Simulation summary

rhombohedral Cd3HgSe8Zn4 [R3m], P = 1.5 GPa by Stillinger-Weber (force field) → volume 25 Å³ per atom
triclinic C10H15N3O8 [P1] by HSE06+D3 → volume 9 Å³ per atom [experiment: volume = 8.78 Å³/atom (291 K, diffraction)]
Li3VO4 [P2/c], -1% uniaxial strain along [010] by PET-MAD-S 1.6+D3(BJ) (machine-learned potential) → volume 8 Å³ per atom [experiment: unstrained Li3VO4 (Pmn21): volume = 10.65 Å³/atom (diffraction)]
tetragonal Pd4Si3Sr2 [I-4m2] by GGA-PBEsol → volume 20 Å³ per atom
monoclinic GaSTe [P2_1/c] by r²SCAN → volume 25 Å³ per atom
triclinic C10H2F4O2S [P-1], P = 4 GPa by rVV10 → volume 10 Å³ per atom [experiment: C10H2F4O2S (P-1) at ambient pressure: volume = 11.88 Å³/atom (120 K, diffraction)]
trigonal S2Se4Ta2W [P3m1] by rev-vdW-DF2 → volume 21 Å³ per atom
monoclinic C4H5ClN2O4 [P2_1/c], P = 1.5 GPa by rVV10 → volume 9 Å³ per atom [experiment: C4H5ClN2O4 (P21/c) at ambient pressure: volume = 10.63 Å³/atom (294 K, diffraction)]
monoclinic AlBPSb [Pm] by SCAN → volume 19 Å³ per atom
hexagonal Bi2O9Si3 [P6_3/m], (10-10) biaxial strain, ε = +1.5% by SevenNet-l3i5 (machine-learned potential) → volume 15 Å³ per atom
rhombohedral AlHf2N [R3m] by PET-OMAD-S (machine-learned potential) → volume 15 Å³ per atom
FeCo3Au3 [Cm], -1.5% uniaxial strain along [100] by GGA-PBEsol → volume 14 Å³ per atom